Calculated properties

Q: What does r²SCAN give for CuTa2O6 in No. 65?
A: The maximum atom-resolved spin moment is 0.688 μB and the configurational energy (P42/mnm ordering taken as zero) is 33.62 meV per atom.

Task: estimate the r²SCAN+rVV10 result for CrGa in No. 227 (on the lattice of CrAl).
Answer: maximum atom-resolved spin moment 3.072 μB

Q: What does PBEsol give for ZrRuFeSn in No. 216 (on the lattice of ZrRuFeGe)?
A: The maximum atom-resolved spin moment is 0.000 μB, the Voigt-Reuss-Hill Poisson ratio ν_VRH is 0.303, the longitudinal wave speed cL in a polycrystal is 6.732 km s⁻¹, the S-wave velocity of the polycrystalline material is 3.577 km s⁻¹ and the Debye temperature (elastic) is 492.2 K.

In the lab, V2O3 (R-3c) shows an ordered moment of 1.2 μB (for V).
Task: estimate the HSE06 result for rhombohedral V2O3.
Answer: maximum atom-resolved spin moment 1.897 μB

When TbHO2 (P21/m) is measured, the ordered moment is 8.02 μB (for Tb, 4.2 K, neutron powder diffraction).
Q: What does r²SCAN give for TbHO2 in P21/m?
A: The maximum atom-resolved spin moment is 5.825 μB.

Q: What does r²SCAN give for CoSb2MnO6 in No. 15?
A: The maximum atom-resolved spin moment is 2.990 μB.

Q: What does PBEsol+SOC give for Tl2MnF6 in No. 164?
A: The maximum atom-resolved spin moment is 2.683 μB and the largest single-atom μ_orb (magnitude) is 0.024 μB.

Task: estimate the r²SCAN result for Rb2LiCrI6 in No. 164 (-2.25% biaxial strain in the (0001) plane).
Answer: maximum atom-resolved spin moment 2.907 μB

When SrMnO3 (cubic, Pm-3m) is measured, the ordered moment is 2.6 μB (for Mn, 77 K).
Task: estimate the LDA result for SrMnO3 in No. 167 (spins alternating (0001) planes).
Answer: maximum atom-resolved spin moment 2.358 μB

Q: What does PBEsol give for PuGe2 in C2/c?
A: The maximum atom-resolved spin moment is 4.960 μB.

Task: estimate the vdW-DF2 result for C30H15IN9 in No. 1 (at 3 GPa) (remark: doubtful: the cell isn't fully relaxed).
Answer: maximum atom-resolved spin moment 0.015 μB

Q: What does r²SCAN give for Ag2MnSeO6 in R3 (spins parallel)?
A: The maximum atom-resolved spin moment is 2.756 μB.